Calculated properties

## W<sub>2</sub>O<sub>3</sub>(PO<sub>4</sub>)<sub>2</sub> (space group P2<sub>1</sub>/m, no. 11)
r2SCAN results
m<sub>e</sub>*: 9.50 m₀

## orthorhombic I (space group Cmce, no. 64)
r2SCAN+rVV10 results
I 5p orbital occupancy per atom: 5.0
VBM-referenced center of mass of the occupied I 5p partial DOS: -2.12 eV

## CaPd<sub>2</sub>O<sub>4</sub> (space group I4<sub>1</sub>/a, no. 88)
r2SCAN results
V/N: 12.1 A^3/atom

## CuCrS<sub>2</sub> (space group R3m, no. 160)
r2SCAN shifted to the HSE06 gap results
calculated onset–gap separation (E<sub>onset</sub> − E<sub>gap</sub>): 0.67 eV
photon energy at which the direct absorption coefficient reaches 10 μm⁻¹: 2.38 eV
589 nm absorption coefficient due to k-conserving transitions: 0.00 per μm
photovoltaic efficiency limit of a 0.5 μm film from direct optical transitions: 11.6 %

## Fe<sub>2</sub>CoPt<sub>5</sub> (space group Pbam, no. 55)
r2SCAN results
elastic modulus c<sub>11</sub>: 383 GPa
elastic modulus c<sub>12</sub>: 138 GPa
elastic modulus c<sub>13</sub>: 195 GPa
elastic modulus c<sub>22</sub>: 372 GPa
elastic modulus c<sub>23</sub>: 194 GPa
elastic modulus c<sub>33</sub>: 316 GPa

## BaMg<sub>2</sub>Hf<sub>2</sub>O<sub>7</sub> (space group I4/mmm, no. 139)
r2SCAN results
average QTAIM charge of Ba: 1.58 e
average QTAIM charge of Mg: 1.75 e
average QTAIM charge of Hf: 2.68 e
average QTAIM charge of O: -1.49 e

## Mn<sub>4</sub>NiAl<sub>5</sub> (space group P4/mmm, no. 123)
r2SCAN results
NN Ni–Al separation: 2.48 Å
NN Mn–Al separation: 2.65 Å

## NaNi<sub>4</sub>(PO<sub>4</sub>)<sub>3</sub> (space group Pnnm, no. 58)
r2SCAN+U results
ΔE<sub>hull</sub>: 20 meV atom⁻¹
crystallographic density D<sub>x</sub>: 3.87 g/cm3

## Al<sub>2</sub>AmS<sub>4</sub> (space group Cccm, no. 66)
r2SCAN results
Am spin moment magnitude (with SOC): 6.46 Bohr magnetons
total spin magnetic moment with spin-orbit coupling: 6.87 μB per formula unit

## Na<sub>2</sub>ErPuO<sub>6</sub> (space group R-3, no. 148)
r2SCAN results
m<sub>e</sub>*: 7.60 m₀

## FeTiRuO<sub>6</sub> (space group P-31c, no. 163)
r2SCAN+U results
O 2p orbital occupancy per atom: 4.9
VBM-referenced center of mass of the occupied O 2p partial DOS: -3.40 eV

## Ba2Y(BO3)2Cl (space group P21/m)
r2SCAN results
elastic modulus c<sub>46</sub>: -18.1 GPa

## (N<sub>2</sub>H<sub>6</sub>)(BF<sub>4</sub>)<sub>2</sub> (space group P-1, no. 2)
r2SCAN+rVV10 results
elastic modulus c<sub>11</sub>: 56.5 GPa
elastic modulus c<sub>12</sub>: 24.2 GPa
elastic modulus c<sub>13</sub>: 20.1 GPa
elastic modulus c<sub>22</sub>: 35.9 GPa
elastic modulus c<sub>23</sub>: 28.0 GPa
elastic modulus c<sub>33</sub>: 88.1 GPa

## Ba<sub>2</sub>Ir<sub>2</sub>In<sub>3</sub>Sn (space group Cm, no. 8)
r2SCAN results
elastic modulus c<sub>44</sub>: 53.7 GPa
elastic modulus c<sub>55</sub>: 28.6 GPa
elastic modulus c<sub>66</sub>: 25.7 GPa
elastic modulus c<sub>15</sub>: 0.0 GPa
elastic modulus c<sub>25</sub>: 1.6 GPa
elastic modulus c<sub>35</sub>: -0.4 GPa

## La<sub>3</sub>Al<sub>2</sub>Si<sub>4</sub> (space group C2/m, no. 12)
r2SCAN results
real dielectric function ε<sub>1</sub>(633 nm): 2.0
imaginary dielectric function ε<sub>2</sub>(633 nm): 22

## CmHPo (space group P-6m2, no. 187)
r2SCAN results
electric field gradient V<sub>zz</sub> at H: -0.33 ×10²¹ V/m²
EFG asymmetry parameter η at the H site: 0.01
size of the H NMR quadrupolar coupling C<sub>Q</sub>: 0.023 MHz
highest nuclear quadrupole resonance frequency of hydrogen: 0.017 MHz
electric field gradient V<sub>zz</sub> at Po: 18.3 ×10²¹ V/m²
EFG asymmetry parameter η at the Po site: 0.05

## Rb3K2AuP2 (space group R-3m)
r2SCAN+rVV10 results
m<sub>e</sub>*: 0.28 m₀

## YSc<sub>3</sub>O<sub>6</sub> (space group Ia-3, no. 206)
GW (G0W0@r2SCAN) results
calculated band-gap energy: 6.25 eV

## Au<sub>2</sub>S (space group Pn-3m, no. 224)
r2SCAN results
V/N: 24.5 A^3/atom
experiment: volume = 21.09 Å³/atom (diffraction)

## Ti3RhPd2 (space group Pmmm)
r2SCAN results
average QTAIM charge of Ti: 1.31 e
average QTAIM charge of Rh: -1.40 e
average QTAIM charge of Pd: -1.27 e

## RbErSnTe<sub>3</sub> (space group P2<sub>1</sub>/m, no. 11)
HSE06 results
remark: 4f levels left out
calculated direct band gap: 1.38 eV
bandgap calculated with spin–orbit coupling (SOC): 1.24 eV
calculated smallest direct gap including spin–orbit coupling (SOC): 1.25 eV

## SbNS (space group P21/c)
r2SCAN+rVV10 results
K<sub>0</sub>: 8 GPa

## LaMg<sub>2</sub>ZnP<sub>3</sub> (space group P6<sub>3</sub>/mmc, no. 194)
r2SCAN results
electron effective mass in the ab plane: 0.39 m₀
electron effective mass along [001]: 1.5 m₀

## Cs<sub>2</sub>SrP<sub>2</sub>O<sub>6</sub> (space group R-3m, no. 166)
r2SCAN + spin-orbit coupling results
spin splitting of the valence band: 0.00 meV
k-linear spin-splitting coefficient of the valence band: 0.00 eV Å
CB spin splitting: 0.00 meV
spin-splitting coefficient α for conduction electrons: 0.00 eV Å

## BiPaO4 (space group I41/amd)
r2SCAN results
electric field gradient V<sub>zz</sub> at Bi: -0.33 ×10²¹ V/m²
EFG asymmetry parameter η at the Bi site: 0.00
size of the Bi NMR quadrupolar coupling C<sub>Q</sub>: 3.33 MHz
highest nuclear quadrupole resonance frequency of bismuth: 0.555 MHz
electric field gradient V<sub>zz</sub> at Pa: -4.16 ×10²¹ V/m²
EFG asymmetry parameter η at the Pa site: 0.00

## C<sub>16</sub>H<sub>15</sub> (space group P-1, no. 2)
r2SCAN+rVV10 results
elastic modulus c<sub>45</sub>: 2.8 GPa
elastic modulus c<sub>46</sub>: 1.4 GPa
elastic modulus c<sub>56</sub>: -0.1 GPa

## C<sub>26</sub>H<sub>20</sub>B<sub>2</sub>Br<sub>2</sub>N<sub>4</sub>O<sub>4</sub> (space group P-1, no. 2)
r2SCAN+rVV10 results
NN H–O separation: 0.98 Å
NN C–H separation: 1.08 Å
NN C–N separation: 1.33 Å
NN B–O separation: 1.36 Å
shortest C–C bond length: 1.36 Å
NN C–Br separation: 1.91 Å

## SrScIn<sub>4</sub>O<sub>8</sub> (space group R3m, no. 160)
r2SCAN results
size of the Sc NMR quadrupolar coupling C<sub>Q</sub>: 14.6 MHz
highest nuclear quadrupole resonance frequency of scandium: 3.14 MHz

## CaCeN<sub>2</sub> (space group I4<sub>1</sub>/amd, no. 141)
r2SCAN results
V/N: 15.6 A^3/atom

## Ba2RhHfO6 (space group Fm-3m, cubic)
r2SCAN results
elastic modulus c<sub>11</sub>: 318 GPa
elastic modulus c<sub>12</sub>: 103 GPa
elastic modulus c<sub>44</sub>: 90.2 GPa

## ilmenite CdTiO<sub>3</sub>
r2SCAN results
average atomic basin volume of cadmium from Bader analysis: 14.0 Å3
average atomic basin volume of titanium from Bader analysis: 7.0 Å3
average atomic basin volume of oxygen from Bader analysis: 12.7 Å3

## CsCoRu<sub>2</sub>O<sub>8</sub> (space group R-3, no. 148)
r2SCAN+U results
calculated band-gap energy: 0.00 eV